Computed values

BiY2FeO6 (R3, #146) / r²SCAN (remark: not the ground state) / Θ_D (elastic): 385.8 K
rhombohedral AgBiSe2 (R-3m), at 6 GPa / HSE / mean atomic volume: 23 Å³ per atom [experiment: AgBiSe2 (R-3m) at ambient pressure: volume = 24.77 Å³/atom (diffraction)]
NiAg8 (I4/mmm, #139) / EAM (force field) (remark: without LO-TO splitting) / highest phonon wavenumber at q = 0 (without LO–TO splitting): 165 cm-1
C7H5N (Pc, #7) / r²SCAN (remark: doubtful: it includes the strain energy of another functional's geometry) / ΔE_f: 0.1 eV/atom